Within optB88-vdW, TaGaAl2 (space group I4/mmm) is found to have a mean atomic volume of 16 Å3/atom.

Within PET-OMAD-S (machine-learned potential), Sr2MgCd3In2Sn2 (space group C2) is found to have a vt (polycrystal) of 1.835 km/s and a Debye temperature ΘD from the average sound velocity of 203.7 K.

β-strontium bromide was studied in PET-OMAD-S (machine-learned potential), where its arithmetic mean of the Voigt and Reuss shear moduli equals 10.82 GPa, its E_Hill equals 29.01 GPa, its single-crystal elastic constant C11 equals 44.09 GPa, its single-crystal elastic constant C12 equals 31.94 GPa, its single-crystal elastic constant C13 equals 14.86 GPa and its single-crystal elastic constant C33 equals 61.24 GPa.

Within DFT-r2SCAN, AlGa2PO7 (space group Cm) is found to have a relative permittivity εr (electronic contribution, averaged over directions) of 3.056 and a polarization-averaged long-wavelength refractive index of 1.748.

Within rVV10, 2H-niobium diselenide ((0001) in-plane biaxial strain of +4.5%, no out-of-plane cell relaxation) is found to have an average DOS within approximately ±0.2 eV of the Fermi level of 1.151 states/eV per atom, an E(ε) − E(0) of 47.70 meV/atom and an average in-plane normal stress (+ tensile, − compressive) of 6.630 GPa.

YScInN3 (space group P3m1) was studied in DFT (LDA), where its conduction-band effective mass equals 0.47 m₀.

ThSe2Cl2 (space group C2/m) (+1.5% biaxial strain in the (001) plane) was studied in r²SCAN+D3(BJ), where its min. optical phonon freq. at Γ (imag. as negative) equals 30.10 cm-1.

Within DFT-r2SCAN, LuSc2InN4 (space group Pmmm) is found to have a crystal density of 7.405 g cm⁻³, a ⟨dNN⟩ of 2.293 Å, an a of 3.264 Å, a lattice parameter b of 4.628 Å, a unit cell dimension c of 6.470 Å and a mean distance between the lutetium site and the 6 closest atoms of 2.299 Å.

Within DFT (LDA), PdSi (palladium monosilicide) (space group P4/nmm) is found to have a min. optical phonon freq. at Γ (imag. as negative) of 138.2 cm-1.

Nb2TiMo (space group C2/m) was studied in DFT-PBEsol, where its mean atomic volume equals 16 Å3/atom.

Within DFT-HSE06, Hf2NbBi (space group P4/mmm) is found to have a ΔEf of -0.2 eV/atom.

Within DFT-PBEsol, Sc2AgCu (space group Cmcm) is found to have a bulk modulus K of 94 GPa.

Cu4Ni2Sn3Sb3 (space group R32) ((11-20) in-plane biaxial strain of +3%, no out-of-plane cell relaxation) was studied in r²SCAN+SOC, where its average DOS within approximately ±0.4 eV of the Fermi level equals 0.414 states/eV per atom.

Within DFT-r2SCAN, Pt2CoAl (space group P4/mmm) is found to have an average DOS within approximately ±0.2 eV of the Fermi level of 0.461 states/eV per atom, a mean carrier speed at the Fermi energy of 3.530 10⁵ m/s, a spin polarisation in the vicinity of the Fermi level of -55.99 % and a maximum spin magnetic moment on a single atom of 2.000 Bohr magnetons.

Within PET-OMat-S (machine-learned potential), SiS2 (silicon disulfide) (space group P3221) is found to have a mean atomic volume of 22 Å3/atom. Measurements on SiS2 (I-42d) find a volume of 21.34 Å³/atom (diffraction).

Within DFT-r2SCAN, CdZnSnSe4 (space group I-4) ((001) biaxial strain, ε = +2%) (remark: doubtful) is found to have a static dielectric constant κ of 11.